At8CdSn3 (space group Pm, monoclinic) | r2SCAN+rVV10 | calculated density: 7.106 g/cm^3 | average distance from each atom to its closest neighbor: 3.193 Å | unit-cell parameter a: 7.798 Å | lattice constant b: 4.478 Å | lattice constant c: 14.60 Å | conventional unit-cell parameter β: 100.1 degrees
CPb2Sn (space group Pmn2_1, orthorhombic) | PET-OMat-S (machine-learned potential) | atomic volume: 29 Å³/atom
In3Se4 (space group R-3m, rhombohedral), cobalt dopant on an indium site (3-fold site), 1/12 substitution | DFT (r2SCAN) | density of states within about 0.4 eV of the Fermi energy: 0.177 states/eV per atom | spin polarisation in the vicinity of the Fermi level: -15.65 % | net magnetic moment of the simulation cell (spin only): 2.728 Bohr magnetons | highest spin magnetic moment among all atomic sites: 2.413 Bohr magnetons
Bi2SSb2Te5 (space group Cm, monoclinic), iodine dopant on a tellurium site (site 5 of 5), 1/15 substitution | r2SCAN+D3(BJ) (remark: doubtful) | substitution energy E_sub: 0.1 eV
Ca2PdNi3As4 (space group P-4m2) | BEEF-vdW | density of states within about 0.4 eV of the Fermi energy: 0.551 states/eV per atom
BaRhZn2 (space group R3m, rhombohedral), (11-20) slab, film 6.5 angstroms in thickness | hybrid DFT (HSE06) (remark: doubtful: it includes the strain energy of another functional's geometry) | γ_surf: 0.7 J/m^2
Co2ScTi, (110) surface slab, thickness ≈ 8 Å, Lu substituted for the outermost Sc | DFT (r2SCAN) | density of states within about 0.2 eV of the Fermi energy: 0.681 states/eV per atom
As3B2Ga2Sb (space group P1, triclinic) | hybrid DFT (HSE06) | median of the energy distribution of optical transitions: 4.819 eV
Ti2IrGe2 (space group C2/m) | hybrid DFT (HSE06) | density of states within about 0.2 eV of the Fermi energy: 0.410 states/eV per atom
AlCuRu (space group F-43m, cubic) | DFT (LDA) | bulk modulus B: 172 GPa
CrPS4 (space group C2/m, monoclinic) | r2SCAN+rVV10 | highest spin magnetic moment among all atomic sites: 2.991 Bohr magnetons [experiment: ordered moment 2.8 μB (for Cr, 3 K, neutron powder diffraction)]
Cu2MgPd3 (space group P-3m1, trigonal), (10-10) slab, film 14.7 angstroms in thickness | DFT (PBEsol) | E_vac − EF: 4.7 eV